According to MS2, TiS3 (titanium trisulphide) (space group P2_1/m) has a length of lattice vector a of 5.020 Å, a b-axis length of 3.406 Å, a unit cell dimension c of 9.154 Å and a ∠(a, c) of 97.29 degrees. Experimentally, TiS3 (P21/m) has a = 4.968, b = 3.401, c = 8.81 Å (295 K, powder X-ray diffraction, on the paper's own axes).

At the r2SCAN+rVV10 level, L12 trinickel aluminide shows a longitudinal acoustic velocity (vL) of 6.70 km/s, a transverse sound speed cT of 3.67 km/s and a T_Debye of 540 K. In experiments on it, the Debye temperature is 462 K (from elastic constants, from measured elastic constants).

According to r2SCAN+rVV10, InCl3 (indium trichloride) (space group C2/m) has a length of lattice vector a of 6.413 Å, a b-axis length of 11.092 Å, a unit cell dimension c of 6.277 Å and a ∠(a, c) of 109.52 degrees. Experimentally, it has a = 6.415, b = 11.09, c = 6.292 Å (229.99 K, X-ray diffraction, on the paper's own axes).

At the GGA-PBEsol level, NaBa2Cu3S5 (space group C2/m) shows a V/N of 20.5 Å^3/atom. In the lab, NaBa2Cu3S5 (C2/m) shows a volume of 21.35 Å³/atom (293 K, diffraction).

According to LDA, α-aluminium oxide hydroxide has a length of lattice vector a of 9.322 Å, a b-axis length of 2.819 Å and a unit cell dimension c of 4.309 Å. Experiment gives AlO(OH) (Pnma) a = 9.425 Å (Pbnm b is Pnma a, on the paper's own axes).

According to rVV10, Mn3Sn (space group P6_3/mmc) has a local spin moment on Mn of 1.88 μ_B. In experiments on it, the ordered moment is 2.54 μB (single crystal, for Mn, single-crystal neutron diffraction at 300 K).

According to optB86b-vdW, Hg3AsS4Cl (space group P6_3mc) has a V/N of 24.3 Å^3/atom.

According to optB88-vdW, C15 NbCr2 has a length of lattice vector a of 6.930 Å. Experiment gives it a = 6.971 Å (MgCu2 type).

At the revTPSS level, bcc vanadium metal shows a local spin moment on V of 0.00 μ_B.

According to HSE, Ba3InS4Cl (space group I4/mcm) has a formation energy of -1.98 eV/atom.

According to vdW-DF-cx, marcasite-type ruthenium diantimonide has a longitudinal acoustic velocity (vL) of 5.15 km/s, a transverse sound speed cT of 3.04 km/s and a T_Debye of 358 K. When it is measured, the Debye temperature is 359 K (single crystal, calorimetric, specific heat).

According to MS2, LiSrAl3N4 (strontium lithium aluminum nitride) (space group P-1) has a formation energy of -1.25 eV/atom.